First-principles data

compound, space group, case, method, remark, total magnetic moment per atom [μB/atom], lab value
Mn6NiBi2, #189, -, optB88-vdW, doubtful, 0.02, -
Sc2CoPb, #123, -, DFT-r2SCAN, doubtful: it relaxed to a cell whose proportions differ from the given one's by over 8%, 0.30, -
MnZnCd2In3, C2/m, -, vdW-DF, -, 0.50, -
YFe4Cu3O12, Im-3, spins parallel, DFT-r2SCAN, -, 0.70, -
TiMoTaO6, #163, -, DFT-HSE06, -, 0.33, -
CrCo7, #187, -, DFT-PBEsol, doubtful, 0.85, -
Mn4FeRu3Ni4Al4, #215, -, BEEF-vdW, -, 1.00, -
U2Co3Si, #194, +3.6% biaxial strain in the (0001) plane, DFT (LDA), -, 0.05, -
CrAs2Se6, R3, -, HSEsol, -, 0.26, -
LiPt4Ni2Pd2, Imm2, -, r²SCAN+rVV10, -, 0.34, -
Ta4Co7Ag, #166, -2% uniaxial strain along [1-100], DFT-PBEsol, -, 0.04, -
Au4CoSn2S7, #5, -, DFT-HSE06, not the ground state, 0.21, -
Sr2Fe2Ti4O13, #12, -, PBE+U, -, 0.00, -
double perovskite barium ferromolybdate, -, -2.4% biaxial strain in the (110) plane, WC, -, 0.40, "Ba2FeMoO6 (Fm-3m): net moment 0.39 μB/atom (give or take 0.1, with Fe on 1.5% of the Mo sites, at 5 K, by SQUID magnetometry, on a polycrystal)"
KMnSb, #129, -, DFT-PBEsol, -, 0.00, -
Co9ZnGa2, #123, at 8 GPa, DFT-r2SCAN, -, 1.14, -